Calculated properties

SevenNet-0 (machine-learned potential) predicts that InScRbCsO4 [P2/m] has an incompressibility of 87 GPa.
PBEsol+U gives aluminum orthoarsenate [F-43m] an incompressibility of 107 GPa. Experiment gives AlAsO4 (low-quartz type, P3121) a bulk modulus of 36 GPa (single crystal, single-crystal X-ray diffraction in diamond-anvil cell).
DFT-PBEsol gives AlGaAsSb [Pmc21] an incompressibility of 60 GPa.
DFT-PBEsol predicts that In2AlLaO6 [R-3] has an incompressibility of 132 GPa.
DFT-PBEsol gives RhPdCaGe2 [I-4m2] an incompressibility of 108 GPa.
hybrid DFT (HSE06) gives Cu3Ag2Pt [P-6m2] an incompressibility of 129 GPa.
hybrid DFT (HSE06) predicts that SnAlAgSc [Pmmm] has an incompressibility of 83 GPa.
DFT-PBEsol predicts that Na2SiGeH6 [Pm] has an incompressibility of 16 GPa.
DFT-PBEsol predicts that RhIrV [P63/mmc] has an incompressibility of 301 GPa.
hybrid DFT (HSE06) predicts that Ga3Ag2LiO6 [C2/m] has an incompressibility of 145 GPa.
PET-OMAD-S (machine-learned potential) predicts that tantalum trialuminide [P4/mmm] has an incompressibility of 107 GPa.
hybrid DFT (HSE06) gives IrNiIn4 [P4/mmm] an incompressibility of 101 GPa.
PET-OMat-S (machine-learned potential) predicts that BaNiCuSi [P63mc] has an incompressibility of 64 GPa.
hybrid DFT (HSE06) gives magnesium tin nitride [I41/amd] an incompressibility of 177 GPa.
DFT-PBEsol gives Sn2PtPd5 [I4/mmm] an incompressibility of 188 GPa.
MACE-MPA-0 (machine-learned potential) gives VCu2 [Cmcm] an incompressibility of 140 GPa.
DFT-PBEsol predicts that PbCa4Te5 [I4/mmm] has an incompressibility of 42 GPa.
PET-OMAD-S (machine-learned potential) gives NbW2Mo9 [Immm] an incompressibility of 257 GPa.
DFT-PBEsol predicts that CsCl-type AlY has an incompressibility of 68 GPa.
PET-OMat-S (machine-learned potential) gives AlZnPSe [R3m] an incompressibility of 68 GPa.
PET-OMat-S+D3(BJ) (machine-learned potential) predicts that gallium orthovanadate [F-43m] has an incompressibility of 89 GPa.
GFN1-xTB (tight binding) predicts that In3GaAlP5 [Cm] has an incompressibility of 72 GPa.
PET-MAD-S 1.6 (machine-learned potential) predicts that Fr4ZnAsP [R3m] has an incompressibility of 16 GPa.
MACE-MPA-0 (machine-learned potential) predicts that TlPtHfLi [F-43m] has an incompressibility of 149 GPa.
PET-MAD-S 1.6 (machine-learned potential) predicts that In5AlCa [P4/mmm] has an incompressibility of 39 GPa.
DFT-PBEsol predicts that PdRuHf2 [Fm-3m] has an incompressibility of 189 GPa.
DFT-PBEsol gives Y2SiS [R-3m] an incompressibility of 79 GPa.
SevenNet-0 (machine-learned potential) predicts that Ag3Cu2Mg3 [P-62m] has an incompressibility of 70 GPa.
PET-MAD-S 1.6 (machine-learned potential) predicts that ZnMgSi2Sb4 [I-4] has an incompressibility of 50 GPa.
PET-OMat-S (machine-learned potential) gives Pb3SrS4 [Cmmm] an incompressibility of 50 GPa.
DFT-PBEsol gives HfSi2GeO8 [Cmm2] an incompressibility of 248 GPa.
PET-OMat-S (machine-learned potential) predicts that Y4SiGeS2 [I-4m2] has an incompressibility of 73 GPa.